* SnSiO4 (F222), -3% biaxial strain in the (001) plane: DFT-PBE a-axis length 5.024 Å, length of lattice vector b 9.862 Å, lattice parameter c 16.88 Å, mass per unit volume 3.348 g/cm^3, mean distance to the closest neighbouring atom 1.731 Å, shortest O nearest-neighbour distance 1.618 Å
* BaPbO3 (Imma), (001) in-plane biaxial strain of +0.8%: DFT-PBE a-axis length 6.181 Å, length of lattice vector b 8.747 Å, lattice parameter c 6.183 Å, mass per unit volume 7.798 g/cm^3, mean distance to the closest neighbouring atom 2.318 Å, shortest O nearest-neighbour distance 2.216 Å; vs experimental value: BaPbO3 (Imma): a = 6.007, b = 8.476, c = 6.063 Å (diffraction, on the paper's own axes); unstrained BaPbO3 (perovskite type): density = 8.352 g/cm³ (X-ray cell volume)
* Nb2W3C2N3 (P-6m2), (0001) in-plane biaxial strain of +1%: DFT-r2SCAN a-axis length 2.961 Å, lattice parameter c 14.25 Å, mass per unit volume 12.33 g/cm^3, mean distance to the closest neighbouring atom 2.192 Å, shortest N nearest-neighbour distance 2.188 Å, first-shell N bond distance (max.) 2.251 Å
* Nb2O5 (I4/mmm), at 7.5 GPa: DFT-PBEsol a-axis length 5.190 Å, lattice parameter c 9.267 Å, mass per unit volume 3.536 g/cm^3, mean distance to the closest neighbouring atom 1.874 Å; vs experimental value: Nb2O5 (phase not stated) at ambient pressure: density = 4.46 g/cm³
* ScIn2GaN4 (Cmmm), +1.5% uniaxial strain along [001]: DFT-PBE a-axis length 6.417 Å, length of lattice vector b 12.85 Å, lattice parameter c 4.664 Å, mass per unit volume 6.914 g/cm^3, mean distance to the closest neighbouring atom 2.223 Å, shortest N nearest-neighbour distance 2.142 Å
* ordered Si0.5Ge0.5 (Imm2), (010) in-plane biaxial strain of -0.5%: DFT-PBEsol a-axis length 3.902 Å, length of lattice vector b 3.934 Å, lattice parameter c 27.49 Å, mass per unit volume 3.964 g/cm^3, mean distance to the closest neighbouring atom 2.384 Å, shortest Si nearest-neighbour distance 2.357 Å
* TiPd4AuZn2 (R-3m): DFT-PBE a-axis length 4.418 Å, lattice parameter c 21.93 Å, mass per unit volume 10.77 g/cm^3, mean distance to the closest neighbouring atom 2.631 Å
* ScYO3 (P6_3/mmc), at p = 9 GPa: DFT-PBE a-axis length 3.550 Å, lattice parameter c 12.35 Å, mass per unit volume 4.482 g/cm^3, mean distance to the closest neighbouring atom 2.150 Å, shortest O nearest-neighbour distance 2.049 Å, first-shell O bond distance (max.) 2.228 Å; vs experimental value: ScYO3 (perovskite, Pnma) at ambient pressure: density = 4.931 g/cm³ (from unit-cell volume)
* DyGdNi2B8 (I4/mmm): PBE+U a-axis length 7.550 Å, lattice parameter c 8.534 Å
* GaPbTe (R-3m): rev-vdW-DF2 a-axis length 3.961 Å, lattice parameter c 42.66 Å, mass per unit volume 6.955 g/cm^3, mean distance to the closest neighbouring atom 2.739 Å
* GeSi7 (Cm): DFT-PBEsol a-axis length 12.82 Å, length of lattice vector b 3.869 Å, lattice parameter c 6.695 Å, mass per unit volume 2.734 g/cm^3, mean distance to the closest neighbouring atom 2.358 Å, lattice angle β of the conventional cell 100.0 degrees
* W3MoS8 (P-6m2), -1.5% biaxial strain in the (0001) plane: PBE+D3(BJ) a-axis length 3.104 Å, lattice parameter c 24.34 Å, mass per unit volume 7.387 g/cm^3, mean distance to the closest neighbouring atom 2.396 Å, shortest W nearest-neighbour distance 2.398 Å, first-shell W bond distance (max.) 2.398 Å
* CdZrF6 (R-3m): DFT-PBEsol a-axis length 3.808 Å, lattice parameter c 18.87 Å, mass per unit volume 6.676 g/cm^3, mean distance to the closest neighbouring atom 2.189 Å
* InCrO3 (R3c), (11-20) in-plane biaxial strain of +1%: DFT-PBE a-axis length 5.336 Å, lattice parameter c 14.01 Å, mass per unit volume 6.252 g/cm^3, mean distance to the closest neighbouring atom 2.025 Å, shortest Cr nearest-neighbour distance 1.991 Å, first-shell Cr bond distance (max.) 2.082 Å
* CdZnSSe (Cm): DFT-PBE a-axis length 15.27 Å, length of lattice vector b 4.102 Å, lattice parameter c 9.845 Å, mass per unit volume 4.839 g/cm^3, mean distance to the closest neighbouring atom 2.446 Å, lattice angle β of the conventional cell 105.4 degrees
* ZrMoN2 (P-3m1), -2% uniaxial strain along [1-100]: DFT-PBE a-axis length 2.932 Å, lattice parameter c 5.868 Å, mass per unit volume 8.075 g/cm^3, mean distance to the closest neighbouring atom 2.220 Å, shortest Zr nearest-neighbour distance 2.296 Å, first-shell Zr bond distance (max.) 2.304 Å
* TiMoS4, sheet: DFT-PBEsol a-axis length 3.186 Å, length of lattice vector b 5.614 Å, mean distance to the closest neighbouring atom 2.393 Å, thickness between the outermost atoms 3.070 Å
* PtNi5 (Cmmm), +1% [001] uniaxial strain: DFT-PBE a-axis length 3.606 Å, length of lattice vector b 10.74 Å, lattice parameter c 3.654 Å, mass per unit volume 11.46 g/cm^3, mean distance to the closest neighbouring atom 2.507 Å, shortest Ni nearest-neighbour distance 2.473 Å
* BaB2ZrO6 (R-3), (0001) in-plane biaxial strain of -2%: DFT-PBEsol a-axis length 5.066 Å, lattice parameter c 17.42 Å, mass per unit volume 4.454 g/cm^3, mean distance to the closest neighbouring atom 1.578 Å, shortest O nearest-neighbour distance 1.373 Å, first-shell O bond distance (max.) 1.373 Å
* VSnS4 (P2/m), (100) in-plane biaxial strain of -1.5%: PBE+D3(BJ) (remark: not the ground state) a-axis length 5.503 Å, length of lattice vector b 3.386 Å, lattice parameter c 6.181 Å, mass per unit volume 4.295 g/cm^3, mean distance to the closest neighbouring atom 2.404 Å, shortest V nearest-neighbour distance 2.373 Å
* orthorhombic CaCl2 (Pnnm), +2.4% biaxial strain in the (010) plane: DFT-PBE a-axis length 6.554 Å, length of lattice vector b 6.266 Å, lattice parameter c 4.297 Å, mass per unit volume 2.089 g/cm^3, mean distance to the closest neighbouring atom 2.771 Å, shortest Cl nearest-neighbour distance 2.771 Å; vs experimental value: CaCl2 (Pnnm): a = 6.261, b = 6.429, c = 4.167 Å (298 K, X-ray powder diffraction, on the paper's own axes); unstrained CaCl2 (Pnnm): density = 2.1 g/cm³ (298 K)
* K6ZnS4 (P6_3mc), -1.5% [11-20] uniaxial strain: DFT-PBEsol a-axis length 9.700 Å, lattice parameter c 7.613 Å, mass per unit volume 2.315 g/cm^3, mean distance to the closest neighbouring atom 2.787 Å, shortest Zn nearest-neighbour distance 2.389 Å, first-shell Zn bond distance (max.) 2.405 Å; vs experimental value: unstrained K6ZnS4 (P63mc): a = 9.779, c = 7.623 Å (powder X-ray diffraction)
* Sb2Se3 (Pnma), +3% uniaxial strain along [010]: PBE+D3(BJ) a-axis length 11.57 Å, length of lattice vector b 4.107 Å, lattice parameter c 11.20 Å, mass per unit volume 5.997 g/cm^3, mean distance to the closest neighbouring atom 2.697 Å, shortest Se nearest-neighbour distance 2.638 Å; vs experimental value: Sb2Se3 (Pnma): a = 11.781, b = 3.977, c = 11.631 Å (powder X-ray diffraction, on the paper's own axes); unstrained Sb2Se3 (orthorhombic, Pnma): density = 5.8 g/cm³
* MnCuB8 (C2/m), at p = 1.5 GPa: DFT-PBEsol a-axis length 7.084 Å, length of lattice vector b 2.979 Å, lattice parameter c 7.284 Å, mass per unit volume 4.446 g/cm^3, mean distance to the closest neighbouring atom 1.765 Å, shortest Cu nearest-neighbour distance 2.030 Å